Calculated properties

cubic KZnSb [F-43m, #216] by r2SCAN => density 4.495 g/cm³, mean distance to the nearest neighbour 3.005 Å, lattice constant a 6.940 Å, mean distance from the K site to its 4 nearest neighbours 3.005 Å
RbKZn2As2 [P-3m1] by PBEsol => density 4.180 g/cm³, mean distance to the nearest neighbour 2.810 Å, lattice constant a 4.208 Å, lattice constant c 10.49 Å, mean distance from the As site to its 3 nearest neighbours 2.430 Å
rhombohedral ordered Sc0.5Ga0.5N [R3m, #160] by r2SCAN => density 4.595 g/cm³, mean distance to the nearest neighbour 1.996 Å, lattice constant a 3.307 Å, lattice constant c 32.67 Å, mean distance from the Ga site to its 4 nearest neighbours 1.991 Å
tetragonal CdZr2Au3 [P4/mmm, #123] by PBEsol => density 13.08 g/cm³, mean distance to the nearest neighbour 2.927 Å, lattice constant a 3.092 Å, lattice constant c 11.76 Å, mean distance from the Cd site to its 12 nearest neighbours 2.983 Å
trigonal CaZn2P2 [P-3m1, #164] by PBEsol => density 4.167 g/cm³, mean distance to the nearest neighbour 2.507 Å, lattice constant a 3.988 Å, lattice constant c 6.734 Å, mean distance from the Ca site to its 6 nearest neighbours 2.899 Å [measured: a = 4.038, c = 6.836 Å (diffraction)]
TaCo2Ga [Fm-3m], -1.2% biaxial strain in the (001) plane by r2SCAN => density 11.97 g/cm³, mean distance to the nearest neighbour 2.551 Å, shortest distance from Ta to its first shell of neighbours 2.551 Å, longest distance from Ta to its first shell of neighbours 2.551 Å, strain normal to the (001) plane 1.378 %
rhombohedral ordered Cd0.25Zn0.75S0.75Se0.25 [R3m, #160] by r2SCAN => density 4.618 g/cm³, mean distance to the nearest neighbour 2.375 Å, lattice constant a 3.932 Å, lattice constant c 38.97 Å, mean distance from the Cd site to its 4 nearest neighbours 2.504 Å
orthorhombic V3Ru [Immm, #71] by r2SCAN => density 8.008 g/cm³, mean distance to the nearest neighbour 2.562 Å, lattice constant a 2.965 Å, lattice constant b 4.179 Å, lattice constant c 8.497 Å, mean distance from the V site to its 8 nearest neighbours 2.577 Å
Ca3Tl3Se2SCl3 [Cm] by r²SCAN+rVV10 => density 4.972 g/cm³, mean distance to the nearest neighbour 2.857 Å, lattice constant a 7.126 Å, lattice constant b 12.34 Å, lattice constant c 8.177 Å, β of the conventional cell 106.9 °
orthorhombic Ga2AlP2Bi [Imm2, #44] by PBEsol => density 5.162 g/cm³, mean distance to the nearest neighbour 2.417 Å, lattice constant a 4.038 Å, lattice constant b 12.14 Å, lattice constant c 5.739 Å, mean distance from the Bi site to its 4 nearest neighbours 2.686 Å
C15 NbCr2 [Fd-3m, #227], +0.8% [001] uniaxial strain by r2SCAN => density 7.901 g/cm³, mean distance to the nearest neighbour 2.578 Å, shortest distance from Nb to its first shell of neighbours 2.860 Å, longest distance from Nb to its first shell of neighbours 2.996 Å, mean transverse strain -0.315 % [measured: unstrained NbCr2 (Fd-3m): density 7.7 g/cm³]
cubic TiV2 [Fd-3m, #227] by r2SCAN => density 5.595 g/cm³, mean distance to the nearest neighbour 2.649 Å, lattice constant a 7.085 Å, mean distance from the Ti site to its 16 nearest neighbours 2.970 Å
cubic Rb2ZnF6 [Fm-3m, #225] by r2SCAN => density 3.894 g/cm³, mean distance to the nearest neighbour 2.124 Å, lattice constant a 8.423 Å, mean distance from the Zn site to its 6 nearest neighbours 1.877 Å
tetragonal FrCdICl2 [P4/mmm, #123] by HSE06 => density 5.140 g/cm³, mean distance to the nearest neighbour 2.976 Å, lattice constant a 5.406 Å, lattice constant c 5.895 Å, mean distance from Cl to its 2 nearest neighbours 2.703 Å, mean distance from I to its 2 nearest neighbours 2.947 Å
MgO2 [Cmcm] by PBEsol => density 3.049 g/cm³, mean distance to the nearest neighbour 1.708 Å, lattice constant a 4.027 Å, lattice constant b 7.356 Å, lattice constant c 4.140 Å, mean distance from the Mg site to its 8 nearest neighbours 2.163 Å [measured: MgO2 (Pa-3): density 3.3 g/cm³]
Pd5Cd [Cmmm] by r2SCAN => density 11.49 g/cm³, mean distance to the nearest neighbour 2.769 Å, lattice constant a 3.895 Å, lattice constant b 11.98 Å, lattice constant c 3.992 Å, mean distance from the Cd site to its 12 nearest neighbours 2.810 Å
orthorhombic ordered In0.25Al0.75P0.75Sb0.25 [Amm2, #38] by r2SCAN => density 3.582 g/cm³, mean distance to the nearest neighbour 2.455 Å, lattice constant a 4.047 Å, lattice constant b 8.185 Å, lattice constant c 11.49 Å, mean distance from the In site to its 4 nearest neighbours 2.598 Å
monoclinic NbAl [C2/m, #12] by r2SCAN => density 5.969 g/cm³, mean distance to the nearest neighbour 2.815 Å, mean distance from Nb to its 12 nearest neighbours 2.876 Å
rhombohedral ordered Mg0.5Zn0.5S [R3m, #160] by r2SCAN => density 3.034 g/cm³, mean distance to the nearest neighbour 2.361 Å, lattice constant a 3.901 Å, lattice constant c 19.17 Å, mean distance from the S site to its 4 nearest neighbours 2.391 Å
orthorhombic ordered W0.5Mo0.5 [Cmme, #67] by r2SCAN => density 14.67 g/cm³, mean distance to the nearest neighbour 2.736 Å, lattice constant a 3.160 Å, lattice constant b 4.480 Å, lattice constant c 8.949 Å, mean distance from the W site to its 14 nearest neighbours 2.924 Å
rhombohedral CsRhTe2 [R-3m, #166] by HSE06 => density 6.651 g/cm³, mean distance to the nearest neighbour 2.959 Å, lattice constant a 4.138 Å, lattice constant c 24.80 Å, mean distance from the Cs site to its 6 nearest neighbours 3.741 Å
tetragonal Mg3Ti4Al [P4/mmm, #123] by r2SCAN => density 3.359 g/cm³, mean distance to the nearest neighbour 2.845 Å, lattice constant a 3.291 Å, lattice constant c 13.30 Å, mean distance from the Ti site to its first shell of neighbours 2.973 Å
hexagonal HfAuAl [P-6m2, #187] by r2SCAN => density 12.44 g/cm³, mean distance to the nearest neighbour 2.699 Å, lattice constant a 4.411 Å, lattice constant c 3.189 Å, shortest distance from Au to another atom 2.547 Å
rhombohedral BaAs2Te4 [R-3m, #166] by r²SCAN+rVV10 => density 5.960 g/cm³, mean distance to the nearest neighbour 2.998 Å, lattice constant a 4.257 Å, lattice constant c 42.48 Å, mean distance from the As site to its 6 nearest neighbours 2.957 Å
MgPdO3 [P6322] by r2SCAN => density 5.324 g/cm³, mean distance to the nearest neighbour 2.038 Å, lattice constant a 5.015 Å, lattice constant c 5.117 Å, mean distance from the Mg site to its 6 nearest neighbours 2.158 Å
orthorhombic niobium metal [Fddd, #70] by r2SCAN => density 8.429 g/cm³, mean distance to the nearest neighbour 2.748 Å, lattice constant a 2.748 Å, lattice constant b 5.396 Å, lattice constant c 9.876 Å, shortest distance from Nb to another atom 2.748 Å [measured: Nb (Im-3m): density 8.57 g/cm³ (at STP)]
orthorhombic SrLaAgSe3 [Cmcm, #63] by r2SCAN => density 5.686 g/cm³, mean distance to the nearest neighbour 2.786 Å, lattice constant a 4.295 Å, lattice constant b 13.91 Å, lattice constant c 11.17 Å, mean distance from the La site to its 6 nearest neighbours 3.041 Å
trigonal Ga2B4As3Bi3 [P3m1, #156] by r2SCAN => density 7.077 g/cm³, mean distance to the nearest neighbour 2.272 Å, lattice constant a 3.848 Å, lattice constant c 18.92 Å, mean distance from the Bi site to its first shell of neighbours 2.367 Å
cubic MgInCu4 [F-43m, #216] by r2SCAN => density 7.669 g/cm³, mean distance to the nearest neighbour 2.608 Å, lattice constant a 6.984 Å, mean distance from the In site to its 16 nearest neighbours 2.928 Å [measured: a = 7.059 Å (diffraction)]
monoclinic Sr3Al2As4 [C2/c, #15] by r2SCAN => density 4.213 g/cm³, mean distance to the nearest neighbour 2.679 Å, lattice constant a 13.55 Å, lattice constant b 10.47 Å, lattice constant c 6.852 Å, β of the conventional cell 90.65 ° [measured: density 4.259 g/cm³ (monoclinic, 200 K, from X-ray cell)]
Hf2WIn [P4/mmm] by r2SCAN => density 13.63 g/cm³, mean distance to the nearest neighbour 2.918 Å, lattice constant a 3.448 Å, lattice constant c 6.716 Å, mean distance from the W site to its 8 nearest neighbours 2.873 Å
tetragonal Zn4CuGaAs [P4/mmm, #123] by r2SCAN => density 7.064 g/cm³, mean distance to the nearest neighbour 2.668 Å, mean distance from the Zn site to its 11 nearest neighbours 2.787 Å